Simulation summary

InGaPAs (space group Pmm2, No. 25), Sn replacing In (Sn(In)), doped with 25% tin; SCAN; calculated HOMO-LUMO gap 0.000 eV
HfZrGe2O8 (space group I-4, No. 82); DFT (PBE); mixing energy relative to HfGeO4 and ZrGeO4 in the I41/a structure 0.320 meV per atom
A15 Cr3Pt; DFT (PBEsol); unit-cell parameter a 4.614 angstrom [experiment: a = 4.706 Å (diffraction)]
Y3Ga4AlN8 (space group C222, No. 21); SevenNet-l3i5+D3(BJ) (machine-learned potential); V/N 11.5 Å^3/atom
orthorhombic MoGe2, Si replacing Ge (Si(Ge)) (10-fold site), doped with 12.5% silicon; DFT (r2SCAN); electronic DOS in a window of about ±0.4 eV centered on the Fermi energy 0.115 states/eV per atom
InNbSi2 (space group R3m, No. 160); DFT (PBE); electronic DOS in a window of about ±0.2 eV centered on the Fermi energy 0.440 states/eV per atom; Fermi velocity averaged over the Fermi surface 4.546 10⁵ m/s
α-Ti, (0001) surface plane, 16.2-Å-thick slab; LDA (VWN) (remark: doubtful: it includes the strain energy of another functional's geometry); surface energy γ 2.16 J m⁻² [experiment: Ti (P63/mmc): mean surface energy 1.7 J/m²]
alpha-AlF3 (space group R-3c), Cd substituting for Al, 1 in 8; DFT (r2SCAN); unit-cell parameter a 4.886 angstrom; unit-cell parameter c 12.82 angstrom; average of the 6 shortest interatomic distances from the doping site 2.096 angstrom; atomic volume change ΔΩ/Ω_0 3.303 %
L10 FePt (space group P4/mmm, No. 123), neutral antisite Fe on the Pt sublattice (Fe(Pt)), 32-atom supercell, Pt-rich conditions; MACE-MPA-0 (machine-learned potential); formation energy 1.13 eV
WMoTe4 (space group P-6m2, No. 187), Al replacing Mo (Al(Mo)), sublattice concentration 1/4; rev-vdW-DF2 (remark: doubtful: the moment doesn't fit the electron count, so bands are partly filled on this k-mesh); calculated HOMO-LUMO gap 0.000 eV
CuCr2Se4 (space group I4_1/amd, No. 141), Al replacing Cu (Al(Cu)), sublattice concentration 1/4; DFT (PBE); energy of substitution -1.22 eV
WZ AlAs, (11-20) surface plane, 4.0-Å-thick slab; WC (remark: doubtful: it includes the strain energy of another functional's geometry); surface energy γ 0.68 J m⁻²